[EAM (force field)] NiAl7 in C2/m, -2.25% biaxial strain in the (001) plane: volume = 14.8 Å³/atom
[HSE06@PBE] ordered AlAs0.5Sb0.5 in P3m1, -1% biaxial strain in the (0001) plane: calculated smallest direct gap = 1.001 eV
[PBEsol+D3(BJ)] Al5InN6 in P31m, +3% biaxial strain in the (0001) plane: calculated smallest direct gap = 2.651 eV
[WC] Ti2CdPb in Pmmm, +0.75% biaxial strain in the (001) plane: lowest optical phonon at the zone centre (negative if imaginary) = 67.00 cm⁻¹
[DFT-r2SCAN] epsilon-Ti2N, at 4 GPa: calculated band gap = 0.00 eV
[DFT-PBE] LiBPbO4 in I-4: elastic Debye temperature = 355.4 K
[AM05] ordered In0.5Ga0.5N in P3m1, +3% biaxial strain in the (11-20) plane, other dimensions held: energy relative to the unstrained cell = 24.03 meV/atom, mean in-plane stress, positive in tension = 8.830 GPa
[DFT-PBE] MnFeCo3Pt3 in P4mm, on the lattice of MnFeCo3Ni3: density of states within about 0.2 eV of the Fermi level = 1.064 states/eV per atom, spin polarisation near the Fermi level = 23.38 %, largest spin moment on one atom = 2.861 μB
[DFT-PBEsol] Fe3Co2Pt in P-3m1, +3.38% shear strain between [11-20] and [0001]: net magnetic moment = 2.03 μB/atom
[DFT-PBE] rutile-type FeF2 (remark: not the ground state): volume = 12.6 Å³/atom; vs expt.: volume = 12.17 Å³/atom (diffraction)
[DFT-PBEsol] CaCu5-type LaCo5, at 6 GPa: net magnetic moment = 1.09 μB/atom; vs expt.: LaCo5 (P6/mmm) at ambient pressure: saturation moment per atom = 1.41 μB (4.2 K, magnetization)
[DFT-PBEsol] AgLiTa2O6 in R3: density = 8.326 g/cm³, mean distance to the nearest neighbour = 1.998 Å, lattice constant a = 5.344 Å, lattice constant c = 13.85 Å, mean distance from the Ag site to its 6 nearest neighbours = 2.520 Å